Computed values

Formula  Space group  System  Functional  Calculated smallest direct gap [eV]  measured
alpha-NaFeO2-type NaInO2  -  fixed CuInO2 cell  mBJ  4.199  unstrained NaInO2 (R-3m): band gap = 3.9 eV (powder)
zinc-blende GaAs  F-43m  at 4 GPa  GW (G0W0 from PBEsol)  1.317  GaAs (F-43m) at ambient pressure: band gap = 1.43 eV (bulk)
α-quartz SiO2  P3121  -  HSE06 hybrid DFT  7.727  SiO2 (P42/mnm): optical gap = 8.75 eV (single crystal, 290 K, optical absorption threshold)
InGaPAs  Cm  -2.25% equibiaxial strain in (001)  HSE06@PBE  0.861  -